Ga4TeSeS2 (P3m1)
functional: PBE+D3
m<sub>e</sub>*: 0.13 mₑ

BaSrZr2O6 (Fm-3m)
functional: DFT (PBEsol)
remark: doubtful
hole conductivity effective mass (directional harmonic mean): 1.219 mₑ

TeSe5 (C2)
functional: HSE06@PBE
theoretical band gap: 0.63 eV

rhombohedral AsBrMn<sub>2</sub> (R3m, no. 160)
functional: rev-vdW-DF2
density of states within about 0.2 eV of the Fermi energy: 0.523 states/eV per atom
Fermi velocity averaged over the Fermi surface: 2.450 10⁵ m/s
largest atomic spin magnetic moment: 3.187 Bohr magnetons

trigonal MgSeTeZn (P3m1, no. 156)
functional: DFT (PBEsol)
static k value: 9.3

La5Si3 (P63/mcm)
functional: DFT (PBE)
remark: doubtful: it includes the strain energy of another functional's geometry
formation enthalpy: -0.53 eV per atom

rutile cobalt(II) fluoride, (001) in-plane biaxial strain of +1.6%
functional: DFT (PBEsol)
largest atomic spin magnetic moment: 2.543 Bohr magnetons
energy difference ΔE with respect to the unstrained lattice: 2.598 meV per atom
mean in-plane stress σ<sub>∥</sub> (positive = tensile): 2.233 GPa
experiment: unstrained CoF2 (rutile, P42/mnm): ordered moment = 2.57 μB (powder, for Co, neutron diffraction)

AlB5Sb6 (Amm2)
functional: PET-MAD-S 1.6+D3(BJ) (machine-learned potential)
formation enthalpy: 0.84 eV per atom

orthorhombic Ba<sub>2</sub>O<sub>6</sub>SnTi (Amm2, no. 38), +3% [010] uniaxial strain
functional: rigid-ion Morse (force field)
remark: doubtful
volume: 13.7 Å³/atom

orthorhombic BC<sub>2</sub>N (P222<sub>1</sub>, no. 17), under 4 GPa pressure
functional: DFT (PBE)
remark: without LO-TO splitting
highest-frequency Γ mode without LO–TO splitting: 1238 cm-1

orthorhombic Co<sub>5</sub>Ru<sub>3</sub> (Pmm2, no. 25)
functional: DFT (PBEsol)
remark: doubtful: it includes the strain energy of another functional's geometry
formation enthalpy: 0.12 eV per atom

orthorhombic AuPdSb<sub>4</sub>Sn<sub>4</sub> (C222, no. 21), +2.4% [010] uniaxial strain
functional: DFT (PBE)
remark: doubtful
density of states within about 0.2 eV of the Fermi energy: 0.509 states/eV per atom
energy difference ΔE with respect to the unstrained lattice: 3.064 meV per atom

Ta2MoC3 (C2/m), +1.5% uniaxial strain along [001], other dimensions held
functional: PET-OMat-S (machine-learned potential)
remark: doubtful: the cells may differ in a second way, such as a distortion that only some of them made, so their differences needn't come from the stated change
energy difference ΔE with respect to the unstrained lattice: 3.011 meV per atom
σ (uniaxial, tension positive): 6.429 GPa

trigonal CGe<sub>2</sub>Si<sub>3</sub> (P3m1, no. 156), (0001) in-plane biaxial strain of +1%
functional: GFN1-xTB (tight binding)
volume: 19.2 Å³/atom

TiVO4 (Cmmm), +0.5% biaxial strain in the (010) plane
functional: DFT (PBEsol)
unit-cell parameter a: 6.472 Å
cell length b: 6.488 Å
c lattice constant: 2.889 Å
crystal density: 4.456 g/cc
average nearest-neighbor distance: 1.924 Å
shortest Ti–neighbor distance in the first coordination shell: 1.936 Å

orthorhombic VW<sub>3</sub> (Cmmm, no. 65), (001) in-plane biaxial strain of -0.5%
functional: PET-MAD-S 1.6 (machine-learned potential)
volume: 15.3 Å³/atom

GeSi3O8 (P3)
functional: MACE-MPA-0 (machine-learned potential)
volume: 16.8 Å³/atom

orthorhombic HfO<sub>8</sub>Si<sub>2</sub>Ti (Pmmm, no. 47)
functional: mBJ
theoretical lowest direct bandgap: 2.511 eV

orthorhombic AsIn<sub>3</sub>P<sub>2</sub> (Imm2, no. 44)
functional: DFT (PBEsol)
remark: doubtful: the gap is so narrow that the bands may be inverted
m<sub>e</sub>*: 0.02 mₑ

AuAlTe2 (R-3m)
functional: PET-OMAD-S (machine-learned potential)
volume: 23.5 Å³/atom

titanium nitride
functional: DFT (PBEsol)
density of states within about 0.4 eV of the Fermi energy: 0.401 states/eV per atom
G<sub>H</sub>: 202.8 GPa
Young's modulus (Voigt–Reuss–Hill average): 496.6 GPa
Hill-averaged Poisson ratio: 0.225
v<sub>L</sub> (polycrystal): 10.17 km s⁻¹
polycrystalline transverse sound velocity: 6.059 km s⁻¹
experiment: shear modulus = 192 GPa (cubic), Young's modulus = 450 GPa (298 K), Poisson's ratio = 0.25, longitudinal speed of sound = 9.4 km/s (Brillouin scattering), transverse speed of sound = 5.72 km/s (Brillouin scattering)

trigonal Mo<sub>2</sub>S<sub>3</sub>Se (P3m1, no. 156)
functional: MACE-MPA-0+D3(BJ) (machine-learned potential)
remark: without LO-TO splitting
highest-frequency Γ mode without LO–TO splitting: 479 cm-1

bcc palladium
functional: EAM (force field)
volume: 15.2 Å³/atom
experiment: Pd (Fm-3m): volume = 14.71 Å³/atom (diffraction)

Cs3BrI2 (C2/m)
functional: PBE0@PBE
theoretical band gap: 5.71 eV